Simulation summary

Task: estimate the PBEsol result for B2 PdMn (Pm-3m) (remark: not the ground state).
Answer: magnetic moment 2.19 μ_B/atom

Task: estimate the PBE result for VNbO₄ (Pmma, no. 51) (-3% [010] uniaxial strain).
Answer: magnetic moment 0.27 μ_B/atom

Q: What does PBE give for RuCu₂ (Fm3̄m, no. 225) (fixed CoCu₂ cell)?
A: The magnetic moment is 0.58 μ_B/atom.

When unstrained FeCo (phase not stated) is measured, the saturation moment per atom is 2.4 μB (293 K).
Task: estimate the rev-vdW-DF2 result for FeCo (Pm3̄m, no. 221) (fixed FePd cell).
Answer: magnetic moment 2.37 μ_B/atom

Q: What does HSE06 give for Sr₃HfMn₂O₉ (P4mm, no. 99) (biaxially strained by -2.25% in the (001) plane, cell otherwise fixed)?
A: The magnetic moment is 0.00 μ_B/atom.

Q: What does PBEsol give for Mo3FeN4 (P2/m)?
A: The magnetic moment is 0.33 μ_B/atom.

Q: What does r2SCAN give for CoNiRh₄S₈ (F4̄3m, no. 216) (remark: doubtful)?
A: The magnetic moment is 0.09 μ_B/atom.

Task: estimate the PBEsol result for Fe₂Co₂Pd₃Ni (P2/m, no. 10).
Answer: magnetic moment 1.42 μ_B/atom

Q: What does PBEsol give for a nanosheet of chromium trichloride (+1% equibiaxial in-plane strain)?
A: The magnetic moment is 0.75 μ_B/atom.

Q: What does PBEsol give for FeNiB₂ (Amm2, no. 38) (+1% [010] uniaxial strain)?
A: The magnetic moment is 0.24 μ_B/atom.

Q: What does LDA give for W₃VSe₈ (P3m1, no. 156)?
A: The magnetic moment is 0.03 μ_B/atom.

Q: What does PBE give for Y₂FeAlO₆ (Fm3̄m, no. 225) (at 20 gigapascals)?
A: The magnetic moment is 0.10 μ_B/atom.

Q: What does PBE give for Sr₂IrNiO₆ (I4/m, no. 87) (at 16 gigapascals) (remark: doubtful)?
A: The magnetic moment is 0.47 μ_B/atom.

Q: What does HSE06 give for MnPS₄ (C2/m, no. 12)?
A: The magnetic moment is 0.67 μ_B/atom.

Q: What does SCAN give for gadolinium oxyselenide (P3̄m1, no. 164) (-0.75% [0001] uniaxial strain)?
A: The magnetic moment is 2.80 μ_B/atom.

Q: What does PBE give for Ta₃Co₅C₂ (P4/mbm, no. 127)?
A: The magnetic moment is 0.36 μ_B/atom.

Task: estimate the PBEsol result for ZrCrSb₂ (P3̄m1, no. 164) (remark: not the ground state).
Answer: magnetic moment 0.73 μ_B/atom

Q: What does PBEsol give for iron digermanide (Fmmm, no. 69) (+1.5% shear, axes [100] and [001])?
A: The magnetic moment is 0.00 μ_B/atom.

Q: What does PBEsol give for Nd₂Li₃Ag (R3̄m, no. 166)?
A: The magnetic moment is 1.46 μ_B/atom.

Task: estimate the PBE0 result for ScAu2FeO4 (C2/m) (+1% biaxial strain in the (001) plane).
Answer: magnetic moment 0.00 μ_B/atom

Task: estimate the mBJ result for nickel monoxide (R3̄m, no. 166).
Answer: magnetic moment 0.00 μ_B/atom

Task: estimate the revPBE result for a nanosheet of VNbS₄.
Answer: magnetic moment 0.27 μ_B/atom

Task: estimate the PBE result for Ba₂TiRuO₆ (Fm3̄m, no. 225) (+4.5% shear, axes [110] and [001]).
Answer: magnetic moment 0.20 μ_B/atom

Q: What does LDA give for MnCoNi₂ (Pmmm, no. 47) (under uniaxial strain of +1.5% in the [010] direction, other dimensions fixed)?
A: The magnetic moment is 1.39 μ_B/atom.

As measured, Fe4N (Pm-3m) has a saturation moment per atom of 1.8 μB.
Q: What does PW91 give for tetrairon nitride (Pm3̄m, no. 221) (FM ordering)?
A: The magnetic moment is 2.03 μ_B/atom.

Q: What does r2SCAN give for MnFe₂NiB₂ (Fmm2, no. 42) (+5.4% shear, axes [100] and [010])?
A: The magnetic moment is 1.19 μ_B/atom.

Task: estimate the MS2 result for CoAg₂Al₅ (P3̄m1, no. 164) (under uniaxial strain of +1.6% in the [0001] direction, other dimensions fixed).
Answer: magnetic moment 0.13 μ_B/atom

Q: What does PBE+U give for K₄Mn₃O₆ (P1̄, no. 2)?
A: The magnetic moment is 0.00 μ_B/atom.

Task: estimate the rVV10 result for ScVBr₆ (P3̄1m, no. 162) (-2% [11̄00] uniaxial strain).
Answer: magnetic moment 0.25 μ_B/atom

Q: What does r2SCAN give for NaGdSSe (R3m, no. 160) (biaxial ε∥ = +3%, (0001) plane)?
A: The magnetic moment is 1.75 μ_B/atom.

Q: What does LDA (VWN) give for manganese monosulfide (P6₃/mmc, no. 194) (remark: not the ground state)?
A: The magnetic moment is 0.98 μ_B/atom.

When unstrained Fe0.25Co0.25Ni0.25Pt0.25 (alloy, Fm-3m) is measured, the saturation moment per atom is 1.464 μB (magnetization isotherm at 50 K).
Q: What does PBE give for FeCoPtNi (Pmm2) (+1.6% uniaxial strain along [010])?
A: The magnetic moment is 1.37 μ_B/atom.